Calculated properties

Crystal & Symmetry & System & Functional & Remark & Result & measured \\
\hline
C40 VSi$_{2}$ & P6$_{2}$22 & - & DFT (r2SCAN) & - & V/N 12.5 Å³/atom & volume = 12.82 Å³/atom (diffraction) \\
TaYN$_{2}$O(110) slab & Pmc2$_{1}$ & 12.5 Å thick & hybrid DFT (HSE06) & - & electron affinity 2.97 eV & - \\
SiAs2 & - & sheet & PBEsol+D3 & - & electron affinity 3.98 eV & - \\
MgIn8Bi6 & R-3 & neutral In vacancy (11-fold site), 30-atom cell, from the pure elements & PET-OMAD-S (machine-learned potential) & - & E$_{form}$ 0.42 eV & - \\
SmNi₂Si₂ & I4/mmm & - & DFT (r2SCAN) & - & density of states within about 0.4 eV of the Fermi energy 1.184 states/eV per atom; spin polarisation near the Fermi level 37.07 %; maximum site-projected spin moment 5.220 μ_B & - \\
HgCu$_{2}$SiSSe$_{3}$(010) slab & Cm & 4.0 Å thick & hybrid DFT (HSE06) & - & ⟨d$_{NN}$⟩ 2.270 angstrom; z$_{max}$ − z$_{min}$ of the slab's atomic positions 3.793 angstrom; min. internuclear distance 2.188 angstrom & - \\
stannite SnZnCu$_{2}$S$_{4}$ & - & Ti atom occupying a Cu lattice site ($\mathrm{Ti_{Cu}}$), 1-in-8 replacement & DFT (r2SCAN) & - & a-axis lattice constant 5.458 angstrom; lattice parameter c 10.93 angstrom; average distance from the dopant site to its 4 nearest neighbors 2.400 angstrom; relative change in volume per atom 2.748 % & - \\
AlGa$_{2}$InAs$_{4}$ & Pmm2 & Cd atom occupying an In lattice site ($\mathrm{Cd_{In}}$), 1-in-4 replacement & DFT (r2SCAN) & doubtful & net μ$_{spin}$ per cell 0.333 μ_B; maximum site-projected spin moment 0.048 μ_B & - \\
Cu2Al & I41/amd & (001) surface, 16.7 Å film & hybrid DFT (HSE06) & - & computed electronic band gap 0.00 eV & - \\
InAl2P3 & C2/m & - & PET-OMAD-S (machine-learned potential) & - & formation enthalpy -0.23 eV/atom & - \\
BaLaCuTe3 & Pnma & Se substituting for Te (site 2 of 3), 4.17% Se & hybrid DFT (HSE06) & - & computed widest DOS gap near the Fermi level E$_{F}$ 1.445 eV; computed E$_{LUMO}$ − E$_{HOMO}$ 1.445 eV & - \\
Sc2PtNiZn4 & Amm2 & - & mBEEF & doubtful: it includes the strain energy of another functional's geometry & formation enthalpy -0.58 eV/atom & - \\
TiTaCo3Cu & R3m & - & DFT (r2SCAN) & - & a-axis lattice constant 4.761 angstrom; lattice parameter c 11.33 angstrom & - \\
Cu$_{6}$La$_{2}$Sr(10-10) slab & P6/mmm & 12.8 Å thick & BEEF-vdW & - & computed electronic band gap 0.00 eV & - \\
Al$_{3}$Pd$_{2}$PtZr$_{3}$ & P31m & - & SG4 & - & density of states within about 0.4 eV of the Fermi energy 0.653 states/eV per atom & - \\
Fe2Si & P-62m & (10-10) surface, 22.2 Å film & DFT (PBEsol) & - & surface formation energy 2.66 J/m^2 & - \\
Zr$_{2}$HfSe$_{2}$Te$_{4}$ & P1 & - & DFT (r2SCAN) & - & density of states within about 0.4 eV of the Fermi energy 0.201 states/eV per atom & - \\
Co$_{4}$Nb$_{2}$ZrGe$_{4}$ & Immm & - & hybrid DFT (HSE06) & - & density of states within about 0.4 eV of the Fermi energy 0.371 states/eV per atom; alloy formation enthalpy from the Immm parent compounds Nb$_{3}$Co$_{4}$Ge$_{4}$ and Zr$_{3}$Co$_{4}$Ge$_{4}$ -7.284 meV per atom & - \\
NiCo$_{2}$Ir & P-6m2 & - & PET-OMat-S (machine-learned potential) & - & V/N 12.1 Å³/atom & - \\
Nb$_{5}$SiAs$_{2}$(100) slab & I4/mcm & 10.0 Å thick & DFT (PBEsol) & - & surface formation energy 2.13 J/m^2 & - \\
Pd$_{8}$Cr(100) slab & I4/mmm & 8.2 Å thick & hybrid DFT (HSE06) & not the ground state & density of states within about 0.2 eV of the Fermi energy 0.513 states/eV per atom; spin polarisation near the Fermi level 46.92 %; maximum site-projected spin moment 3.621 μ_B & - \\
Ir$_{2}$MnHf$_{3}$(110) slab & P4/mmm & 4.6 Å thick & PET-OMat-S (machine-learned potential) & - & surface formation energy 1.67 J/m^2 & - \\
Ti2NbMo3 & Amm2 & (010) surface, 4.4 Å film & HISS & - & computed electronic band gap 0.00 eV & - \\
MgNaAsO$_{4}$ & I-4 & Mo atom occupying an As lattice site ($\mathrm{Mo_{As}}$), 1-in-5 replacement & r2SCAN+rVV10 & doubtful: the result may have an error that comes from the set-up or the analysis & maximum site-projected spin moment 0.539 μ_B & - \\